| Compound | Symmetry | Theory | K0 [GPa] | measured |
|---|---|---|---|---|
| zinc-blende BP | F-43m | r2SCAN+rVV10 | 171 | bulk modulus = 173 GPa (zinc blende, elastic measurements) |
| La5Sb4Te | Immm | r2SCAN+rVV10 | 58 | - |